We ran MACE-MPA-0 (machine-learned potential) on AlW3 (space group R-3m) and found that its atomic volume is 15.7 Å³/atom.
When Nb5C2N3 (space group R-3m) (biaxially strained by +2.4% in the (0001) plane) is calculated with SevenNet-l3i5 (machine-learned potential), the atomic volume is 11.5 Å³/atom.
We ran DFT-PBEsol on pyrite-type iron ditelluride (space group Pa-3) and found that its atomic volume is 19.7 Å³/atom. In experiments on FeTe2 (Pnnm), the volume is 21.44 Å³/atom (diffraction).
When YSc2Al3N6 (space group Cm) is calculated with MACE-MPA-0 (machine-learned potential), the atomic volume is 13.2 Å³/atom.
When cubic BZO (space group Pm-3m) (+1% uniaxial deformation along [111]) is calculated with MACE-MPA-0 (machine-learned potential), the atomic volume is 15.5 Å³/atom. When unstrained BaZrO3 (Pm-3m) is measured, the volume is 14.73 Å³/atom (diffraction).
We ran DFT (LDA) on Mg6SeTe5 (space group Cmmm) (biaxially strained by +0.8% in the (001) plane) and found that its atomic volume is 25.3 Å³/atom.
When CdSbSnBr (space group Pmmn) is calculated with DFT-PBEsol, the atomic volume is 27.3 Å³/atom.
When Nb2TaGeO8 (space group Pmm2) (at 8 GPa) is calculated with DFT-PBEsol, the atomic volume is 9.9 Å³/atom.